[r2SCAN meta-GGA] cubic Sr2TiFeO6 [Fm-3m], -1.5% uniaxial strain along [110]: density = 5.487 g/cm³, mean distance to the nearest neighbour = 2.054 Å, shortest distance from O to its first shell of neighbours = 1.877 Å, longest distance from O to its first shell of neighbours = 1.954 Å, mean transverse strain = 0.722 %
[DFT (PBEsol)] trigonal MgBe2As2 [P-3m1]: lowest optical phonon at the zone centre (negative if imaginary) = 96.80 cm⁻¹, mean electronic relative permittivity = 10.82, long-wavelength refractive index (mean over directions) = 3.290
[GFN1-xTB (tight binding)] wurtzite InN [P63mc], -0.75% biaxial strain in the (0001) plane: volume = 17.3 Å³ per atom [observed: unstrained InN (P63mc): volume 15.39 Å³/atom (diffraction)]
[r²SCAN+rVV10] trigonal WHfS4 [P3m1]: density of states within about 0.2 eV of the Fermi level = 0.251 states/eV per atom
[r2SCAN meta-GGA] LuInN2 [P4/mmm], on the lattice of LaInN2: mean distance to the nearest neighbour = 2.489 Å, mean distance from the Lu site to its 6 nearest neighbours = 2.521 Å
[DFT (PBEsol)] tetragonal KInSe2 [I-42d]: hole mass (harmonic mean over directions) = 0.525 m_e
[vdW-DF-cx] rhombohedral Sc2H3Br3 [R32]: volume = 16.0 Å³ per atom
[PET-OMat-S (machine-learned potential)] orthorhombic LuCu6Al6 [Immm], -1.6% biaxial strain in the (001) plane: energy relative to the unstrained cell = 5.542 meV/atom, mean in-plane stress, positive in tension = -3.964 GPa
[SCAN] ScMn6Sn4Ge2 [P6/mmm]: net moment = 1.07 μB per atom
[PBE0@PBE] monoclinic Ga2Al5As7 [C2], -3% biaxial strain in the (100) plane: theoretical smallest direct gap = 3.030 eV
[r2SCAN meta-GGA] hexagonal manganese monosilicide (MnSi) [P63/mmc], started as wurtzite: net moment = 1.39 μB per atom [observed: MnSi (P213): saturation moment per atom 0.2 μB (magnetization measurement)]
[DFT-LDA] trigonal MgZnSbI [P3m1]: lowest optical phonon at the zone centre (negative if imaginary) = 19.01 cm⁻¹
[MACE-MPA-0+D3(BJ) (machine-learned potential)] trigonal TiSnS4 [P3m1]: elastic constant C44 = 11.20 GPa, Poisson's ratio (Hill average) = 0.263
[WC] Ga2CS [R3m]: hole mass (harmonic mean over directions) = 0.279 m_e
[PET-OMat-S (machine-learned potential)] cubic Ru3Ge [Pm-3m]: lowest optical phonon at the zone centre (negative if imaginary) = -87.44 cm⁻¹
[WC] monoclinic NbMoS3 [P21/m], +2.25% shear strain between [001] and [010]: density of states within about 0.2 eV of the Fermi level = 0.355 states/eV per atom
[DFT (PBE)] monoclinic W4Hf3Si5 [Cm], +1.5% biaxial strain in the (001) plane: lattice constant a = 10.80 Å, lattice constant b = 4.507 Å, lattice constant c = 8.431 Å, density = 11.43 g/cm³, mean distance to the nearest neighbour = 2.548 Å, shortest distance from Hf to its first shell of neighbours = 2.725 Å
[DFT (PBEsol)] 2H-gallium antimonide: volume = 28.5 Å³ per atom
[revPBE] InAlB2N4 [P3m1] (remark: doubtful: the gap is so narrow that the bands may be crossed or inverted): theoretical smallest direct gap = 0.086 eV
[r2SCAN meta-GGA] tetragonal TaWC2 [P4/mmm], +1.2% biaxial strain in the (001) plane: density of states within about 0.2 eV of the Fermi level = 0.391 states/eV per atom, mean Fermi velocity = 8.589 10⁵ m/s, mean in-plane stress, positive in tension = 10.02 GPa
[PET-MAD-S 1.6 (machine-learned potential)] PbZnS2 [R3m]: lowest optical phonon at the zone centre (negative if imaginary) = -41.62 cm⁻¹
[DFT (PBEsol)] B2 PdMn, +3% biaxial strain in the (110) plane, other dimensions held: mean distance to the nearest neighbour = 2.668 Å, shortest distance from Pd to its first shell of neighbours = 2.668 Å, longest distance from Pd to its first shell of neighbours = 2.720 Å
[DFT-LDA] rhombohedral ordered Si0.5Ge0.5 [R-3m], -1.5% biaxial strain in the (11-20) plane, other dimensions held (remark: without LO-TO splitting): top optical phonon = 499 cm⁻¹ [observed: Si0.5Ge0.5 (diamond-type random alloy, Fd-3m): highest zone-centre phonon 490 cm⁻¹ (film, 300 K, Raman scattering)]
[DFT (PBE)] cubic Sn7C [P-43m], -4.5% biaxial strain in the (001) plane, other dimensions held (remark: without LO-TO splitting): top optical phonon = 474 cm⁻¹
[DFT (PBE)] CrFeBr6, ultrathin sheet, -1.6% biaxial strain in its plane (remark: not the ground state): largest spin moment on one atom = 3.792 μB, energy relative to the unstrained cell = 2.503 meV/atom, mean in-plane stress, positive in tension = -0.585 N/m
[PET-OMAD-S (machine-learned potential)] orthorhombic ordered In0.5Ga0.5As0.5Sb0.5 [Pmm2], -0.75% biaxial strain in the (001) plane (remark: without LO-TO splitting): top optical phonon = 221 cm⁻¹
[r2SCAN meta-GGA] tetragonal Pb4SnSe5 [I4/mmm]: theoretical band gap = 0.35 eV
[DFT (PBE)] trigonal Mo2NbCN2 [P3m1]: resistivity times mean free path, ρλ (along c) = 17.59 10⁻¹⁶ Ω m²
[r2SCAN meta-GGA] cubic lead zirconium oxide [Pm-3m]: mean electron mass = 0.29 electron masses
[DFT (PBE)] monoclinic ordered Sn0.125Si0.875C [Pm], +1.5% biaxial strain in the (001) plane: lattice constant a = 5.553 Å, lattice constant b = 3.199 Å, lattice constant c = 10.32 Å, density = 3.726 g/cm³, mean distance to the nearest neighbour = 1.913 Å, shortest distance from Sn to its first shell of neighbours = 2.087 Å
[DFT (PBEsol)] cubic AuMn [Pm-3m] (remark: not the ground state; without LO-TO splitting): top optical phonon = 179 cm⁻¹
[r2SCAN meta-GGA] orthorhombic GaY5N6 [Amm2]: hole mass (harmonic mean over directions) = 0.390 m_e